Simulation summary

## B8Hg6O15 in P2/c, compare: mixture
PBEsol results
volume in PBEsol: 14.04 Å³ per atom
formation energy in PBEsol: -1.744 eV per atom

## MoNiP in P-62m
PBE results
volume: 12.4 Å³/atom
experiment: volume 12.24 Å³/atom (diffraction)

## Li2HfO3 in C2/c
r2SCAN results
density: 6.70 g/cm³
energy above competing phases: -23 meV/atom
cohesive energy: 6.01 eV/atom
experiment: Li2HfO3 (Cc): density 6.54 g/cm³ (directly measured, not X-ray density)

## LuYTa2O8 in C2
PBE0 results
theoretical band gap: 6.53 eV

## LiMn3O6 in C2/m, element: Li
r2SCAN+U results
energy above rivals once emptied of Li: 52 meV per atom

## Hf6Ir8Ni8Si7 in Fm-3m
r2SCAN results
formation energy: -0.88 eV/atom

## K5Mn6Sb6 in Cmm2
PBE results
density: 4.07 g/cm³
energy above competing phases: 90 meV/atom
cohesive energy: 2.76 eV/atom
states at Fermi level: 0.35 per eV per atom

## BCoW3 in Cmcm
r2SCAN results
volume: 13.1 Å³/atom